Calculated properties

Calculations on thiospinel CuRh2S4 with LAK yield a cell volume per atom of 17.8 Å^3/atom. In the lab, it shows a volume of 16.76 Å³/atom (diffraction).

With r²SCAN, we obtain for β-Ag2Te (P21/c) a cell volume per atom of 23.1 Å^3/atom. Experiment gives Ag2Te (P21/c) a volume of 22.56 Å³/atom (297 K, diffraction).

With PBE0, we obtain for cubic perovskite potassium trifluoromanganate a cell volume per atom of 14.9 Å^3/atom. Measurements on it find a volume of 14.68 Å³/atom (240 K, diffraction).

Calculations on Dy4GaSbS9 (Aea2) with vdW-DF3-opt2 yield a cell volume per atom of 21.4 Å^3/atom. Experiment gives Dy4GaSbS9 (Aea2) a volume of 21.73 Å³/atom (293 K, diffraction).